DFT results

r²SCAN predicts that ordered Sn₀.₅Ge₀.₅ (No. 156) (pressure: 3 GPa) has a lowest zone-centre optic mode frequency (negative when imaginary) of 34.36 1/cm. SCAN0 predicts that Bi4Se4I3Cl (Cm) has a calculated minimum direct energy gap of 2.595 eV. PBEsol predicts that Rh₂TiZn (No. 47) (remark: without LO-TO splitting) has a maximum zone-center phonon frequency (no LO-TO splitting) of 289 1/cm. LDA gives Al₅Ti₃ (No. 25) (with the lattice vectors of Cu₃Al₅) a D(E) averaged from about 0.2 eV below to about 0.2 eV above EF of 0.853 states/eV per atom. HSE06 gives Na2InSbIBr5 (P1) a calculated VBM–CBM gap of 2.31 eV. HSE06 gives orthorhombic AgCNS (No. 58) a calculated VBM–CBM gap of 3.42 eV. In the lab, AgCNS (C2/c) shows a band gap of 3.4 eV (powder, nanostructure, diffuse reflectance). r²SCAN predicts that InAlS2 (C2/c) has an atomic volume of 24.8 Å3/atom. r²SCAN+rVV10 gives Ba2V3O9 (P21) (-1% biaxial strain in the (001) plane) a total magnetic moment per atom of 0.07 μB per atom. HSE06 predicts that NNbO₂Sr (No. 99) (under +3% shear between [100] and [001]) has a calculated VBM–CBM gap of 3.01 eV. As measured, unstrained NNbO2Sr (perovskite, I4/mcm) has a band gap of 1.8 eV (powder, UV-vis diffuse reflectance spectroscopy). OFR2 predicts that As₃Ga₃NSb (No. 6) has an enthalpy of formation of -0.08 eV/atom. HSE06 predicts that Sr4AuGa (P4/mmm) has a D(E) averaged from about 0.2 eV below to about 0.2 eV above EF of 0.624 states/eV per atom, a Voigt–Reuss–Hill shear modulus of 9.64 GPa, an E_Hill of 25.00 GPa, a C11 of 41.43 GPa, a C12 of 14.70 GPa and a C13 of 11.99 GPa. r²SCAN gives NbRuTaV (No. 99) (with the lattice vectors of TaVMoRu) (remark: without LO-TO splitting) a maximum zone-center phonon frequency (no LO-TO splitting) of 301 1/cm.